DFT results

| Crystal | Symmetry | Case | expt. | Method | Result |
|---|---|---|---|---|---|
| Sc4YN5 | Immm, #71 | - | - | PET-MAD-S 1.6 (machine-learned potential) | lowest optical-branch frequency at the BZ center (negative for an imaginary mode) 154.1 cm-1 |
| VWSe2Te2 | P-6m2, #187 | - | - | vdW-DF-C09 | average volume per atom 22.2 Å^3/atom |
| MoPt2-type Pt2V | - | under biaxial strain of +2.4% in the (100) plane | unstrained Pt2V (Immm): volume 14.39 Å³/atom (diffraction) | LDA | average volume per atom 14.3 Å^3/atom |
| CoAgRuTa | Pmmm, #47 | - | - | r2SCAN | total magnetic moment per atom 0.23 Bohr magnetons per atom |
| Ga2O2Se | I4/mmm | - | - | rSCAN | calculated band gap Eg 0.00 eV |
| SnZrSrBaO6 | F-43m, #216 | under biaxial strain of +0.8% in the (001) plane | - | PBEsol | total energy per atom referenced to zero strain 1.718 meV per atom; direction-averaged in-plane stress σip (positive for tension) 2.656 GPa |
| Ru2RbGe2 | Fddd, #70 | under biaxial strain of +2% in the (100) plane | - | PBE | longest Ru bond length in the first coordination shell 2.468 angstrom; lattice strain Δd/d0 of the (100) planes -2.669 % |
| Al2GaScN4 | P3m1, #156 | under biaxial strain of -1.5% in the (0001) plane | - | GW (G0W0 from PBE) | calculated band gap Eg 4.28 eV |